Cs7Cu6F19 (P21/c): theory against experiment

### Volume
| source | value | notes |
|---|---|---|
| r²SCAN+U | 17.64 Å³/atom | calculated |
| r²SCAN | 17.71 Å³/atom | calculated |
| lab | 17.63 Å³/atom | diffraction |